DFT results

DFT-PBEsol run on IrRuSi₄ (R-3m, no. 166) finished: average DOS within approximately ±0.2 eV of the Fermi level = 0.403 states/eV per atom
DFT (LDA) run on TiZrMoS₆, 2D slab finished: average DOS within approximately ±0.2 eV of the Fermi level = 0.727 states/eV per atom, spin polarization near the Fermi level = 6.85 %, largest atomic spin magnetic moment = 0.359 μB
vdW-DF-C09 run on CuGeSb₂Te₅ (P3m1, no. 156), uniaxial strain ε = -0.5% along [1-100] finished: average DOS within approximately ±0.2 eV of the Fermi level = 0.454 states/eV per atom
WC run on TiHfSi₂ (P2₁/m, no. 11), (001)-plane biaxial strain: +1.2% finished: average DOS within approximately ±0.2 eV of the Fermi level = 0.284 states/eV per atom
DFT-PBEsol run on Cr₂CN (P-6m2, no. 187), uniaxial strain ε = -4.5% along [0001] finished: average DOS within approximately ±0.2 eV of the Fermi level = 0.469 states/eV per atom
PBEsol+SOC run on Sn₂GeSi (Pmm2, no. 25), (001)-plane biaxial strain: +1.5% finished: average DOS within approximately ±0.2 eV of the Fermi level = 0.072 states/eV per atom
vdW-DF-cx run on AlCu (P4/mmm), +2.25% biaxial strain in the (001) plane, other dimensions held finished: average DOS within approximately ±0.2 eV of the Fermi level = 0.328 states/eV per atom, Fermi-surface average of v_F = 9.698 10⁵ m/s, mean in-plane stress σ_∥ (positive = tensile) = 5.219 GPa
DFT (LDA) run on 1T-titanium(IV) selenide (P-3m1, no. 164) finished: average DOS within approximately ±0.2 eV of the Fermi level = 0.324 states/eV per atom, Fermi-surface average of v_F = 4.241 10⁵ m/s, isotropically averaged Drude plasma energy = 2.924 eV, in-plane Drude plasma frequency = 3.142 eV, c-axis Drude plasma frequency = 2.428 eV, bulk resistivity × MFP, directional mean = 30.04 10⁻¹⁶ Ω m² [measured: plasma energy = 0.992 eV (single crystal, in the basal plane, 300 K, Drude-Lorentz fit to infrared reflectance)]
WC run on Cd2NF (R-3m), +1% uniaxial strain along [0001] finished: average DOS within approximately ±0.2 eV of the Fermi level = 0.168 states/eV per atom, Fermi-surface average of v_F = 2.332 10⁵ m/s
DFT (LDA) run on AlRuLa₂O₆ (Fm-3m, no. 225) finished: average DOS within approximately ±0.2 eV of the Fermi level = 0.416 states/eV per atom
DFT-r2SCAN run on MoZrS₄ (P2/m, no. 10) finished: average DOS within approximately ±0.2 eV of the Fermi level = 0.606 states/eV per atom
DFT (LDA) run on TaMoS4 (P-6m2), at 1.5 GPa finished: average DOS within approximately ±0.2 eV of the Fermi level = 0.395 states/eV per atom
PW91 run on SnAlNiMn (F-43m, no. 216) finished: average DOS within approximately ±0.2 eV of the Fermi level = 0.616 states/eV per atom, Fermi-surface average of v_F = 3.267 10⁵ m/s, spin polarization near the Fermi level = -46.82 %, largest atomic spin magnetic moment = 3.610 μB
DFT-PBE run on Pd₃NiGe₄ (Pm, no. 6) finished: average DOS within approximately ±0.2 eV of the Fermi level = 0.282 states/eV per atom
DFT (LDA) run on Pd₆PtFe (P4/mmm, no. 123), using the FePtNi₆ cell parameters finished: average DOS within approximately ±0.2 eV of the Fermi level = 1.050 states/eV per atom, spin polarization near the Fermi level = -5.76 %, largest atomic spin magnetic moment = 2.591 μB
DFT-r2SCAN run on L10 CoFe (P4/mmm), at 7.5 GPa finished: average DOS within approximately ±0.2 eV of the Fermi level = 0.370 states/eV per atom, spin polarization near the Fermi level = -26.68 %, largest atomic spin magnetic moment = 3.036 μB [measured: CoFe (Pm-3m) at ambient pressure: ordered moment = 2.9 μB (for Fe)]
DFT-PBE run on corundum-type vanadium trioxide (R-3c, no. 167), uniaxial strain ε = +2% along [1-100] finished: average DOS within approximately ±0.2 eV of the Fermi level = 0.957 states/eV per atom, largest atomic spin magnetic moment = 1.101 μB, strain energy per atom = 2.303 meV/atom, σ (uniaxial, tension positive) = 3.812 GPa [measured: unstrained V2O3 (R-3c): ordered moment = 1.2 μB (for V)]
DFT-PBE run on rock-salt scandium monobismuthide finished: average DOS within approximately ±0.2 eV of the Fermi level = 0.199 states/eV per atom, Fermi-surface average of v_F = 6.032 10⁵ m/s, isotropic shear modulus μ (Hill approximation) = 30.69 GPa, polycrystalline Young's modulus (Hill) = 78.42 GPa, elastic modulus C11 = 132.4 GPa, elastic modulus C12 = 22.00 GPa
rev-vdW-DF2 run on PtTiS₂Se₂ (P2/m, no. 10), using the SnPtS₂Se₂ cell parameters (remark: doubtful) finished: average DOS within approximately ±0.2 eV of the Fermi level = 0.349 states/eV per atom
DFT (LDA) run on nickel monoaluminide (NiAl) (R-3m, no. 166), +1.6% equibiaxial strain in (0001), other strain components zero finished: average DOS within approximately ±0.2 eV of the Fermi level = 0.378 states/eV per atom, Fermi-surface average of v_F = 6.602 10⁵ m/s, strain energy per atom = 6.862 meV/atom, mean in-plane stress σ_∥ (positive = tensile) = 5.665 GPa
DFT-PBEsol run on NiFe (Pm-3m, no. 221), using the FePd cell parameters finished: average DOS within approximately ±0.2 eV of the Fermi level = 1.829 states/eV per atom, spin polarization near the Fermi level = -81.55 %, largest atomic spin magnetic moment = 3.000 μB [measured: unstrained Fe0.5Ni0.5 (alloy, Fm-3m): ordered moment = 2.54 μB (single crystal, for Fe, 300 K, disordered, neutron scattering)]
revPBE run on bismuth nickel oxide (BiNiO₃) (R3c, no. 161), (0001)-plane biaxial strain: -0.8% finished: average DOS within approximately ±0.2 eV of the Fermi level = 0.527 states/eV per atom, strain energy per atom = 1.177 meV/atom, mean in-plane stress σ_∥ (positive = tensile) = -2.116 GPa
DFT-PBE run on Zr3Mo3Bi2 (R32), -2% biaxial strain in the (0001) plane (remark: doubtful) finished: average DOS within approximately ±0.2 eV of the Fermi level = 0.597 states/eV per atom
AM05 run on SnZnAg₆ (Pmm2, no. 25), (100)-plane biaxial strain: -2.4% finished: average DOS within approximately ±0.2 eV of the Fermi level = 0.319 states/eV per atom